First-principles data

[HSE06 hybrid DFT] B2 AlNi [Pm-3m] (remark: doubtful: it includes the strain energy of another functional's geometry): formation energy = -0.73 eV/atom [measured: formation enthalpy -132.6 kJ/mol, or -0.6872 eV/atom (solution calorimetry)]
[DFT-LDA] magnesium tin zinc telluride (MgSn2ZnTe4) [P2/m] (remark: doubtful: it includes the strain energy of another functional's geometry): formation energy = -0.35 eV/atom
[BEEF-vdW] CoCu2Sn4 intermetallic [C2/m] (remark: doubtful: it includes the strain energy of another functional's geometry): formation energy = 0.02 eV/atom
[HSE06 hybrid DFT] C13SiSn2 [P3m1] (remark: doubtful: it includes the strain energy of another functional's geometry): formation energy = 0.98 eV/atom